HISS gives the (10$\bar{1}$0) facet of Sr$_2$MgS$_3$ [#164] (7.0 Å slab) a calculated lowest direct band-gap energy E$_{dir}$ of 3.587 eV. rMS-RPBEl predicts that GeTiTe$_3$ [#148] has a net magnetic moment μ of 0.1 Bohr magnetons per atom. r2SCAN meta-GGA predicts that substitutional Zn on the Sn site ($\mathrm{Zn_{Sn}}$) (6-fold site) in Ir$_2$PdSn$_4$ [#166] (sublattice concentration 1/16) has a D(E) averaged from about 0.4 eV below to about 0.4 eV above E$_F$ of 0.414 states/eV per atom. rMS-RPBEl gives Cu14InGa [P4/mmm] a D(E) averaged from about 0.4 eV below to about 0.4 eV above E$_F$ of 0.298 states/eV per atom. r²SCAN+D3(BJ) gives the (001) facet of CaMg$_2$Cu$_2$ [#12] (10.0 Å slab) a calculated band gap of 0.0 eV. DFT-LDA gives the (311) facet of antifluorite magnesium silicide (11.4 Å slab) an IP of 3.8 eV. DFT (PBEsol) gives Co$_2$FeAl [#225] a D(E) averaged from about 0.4 eV below to about 0.4 eV above E$_F$ of 0.465 states/eV per atom, a spin polarization near the Fermi level of -8.87 % and a highest spin magnetic moment among all atomic sites of 2.694 Bohr magnetons. In experiments on CoFe0.5Al0.5 (Pm-3m), the ordered moment is 2.68 μB (film, 10 nm, for Fe, 300 K, XMCD sum rules). DFT (PBEsol) predicts that the (110) facet of MgScRhPt [#216] (8.9 Å slab) (remark: doubtful) has a D(E) averaged from about 0.2 eV below to about 0.2 eV above E$_F$ of 0.372 states/eV per atom.